Computed values

Task: estimate the DFT (PBEsol) result for TaWTi$_2$Si$_4$ (space group Pmm2) (+2% (100) biaxial strain).
Answer: V/N 15.0 Å^3/atom

Q: What does r²SCAN+SOC give for YRu$_2$P$_2$ (space group I4/mmm)?
A: The V/N is 15.6 Å^3/atom.

Task: estimate the GFN1-xTB (tight binding) result for In$_3$BN$_4$ (space group Pm).
Answer: V/N 14.3 Å^3/atom

Q: What does PET-OMat-S (machine-learned potential) give for GaAlP2 (space group P3m1)?
A: The V/N is 20.9 Å^3/atom.

Q: What does DFT (PBE) give for In$_2$GaAlP$_4$ (space group Fmm2)?
A: The V/N is 23.5 Å^3/atom.

Task: estimate the PET-OMat-S (machine-learned potential) result for Mg$_3$NiC$_4$ (space group Immm).
Answer: V/N 10.8 Å^3/atom

Q: What does PET-MAD-S 1.6 (machine-learned potential) give for ZnTe (space group F-43m)?
A: The V/N is 28.5 Å^3/atom.
When ZnTe (F-43m) is measured, the volume is 28.08 Å³/atom (diffraction).

Q: What does SevenNet-0 (machine-learned potential) give for TiTaC$_2$ (space group R$\bar{3}$m) (+0.8% [1$\bar{1}$00] uniaxial strain)?
A: The V/N is 10.8 Å^3/atom.

Q: What does PET-OMat-S (machine-learned potential) give for Ga$_2$B$_3$N$_3$P$_2$ (space group Cm) (at p = 5 GPa)?
A: The V/N is 10.2 Å^3/atom.

Task: estimate the Tersoff (force field) result for Si$_3$C$_5$ (space group P$\bar{4}$3m) (-0.75% (001) biaxial strain).
Answer: V/N 9.1 Å^3/atom

Q: What does DFT (PBEsol) give for HfZrO4 (space group P-4m2) (+1.5% biaxial strain in the (001) plane)?
A: The V/N is 11.2 Å^3/atom.

Q: What does rev-vdW-DF2 give for GeInSbS$_4$ (space group R3m)?
A: The V/N is 22.6 Å^3/atom.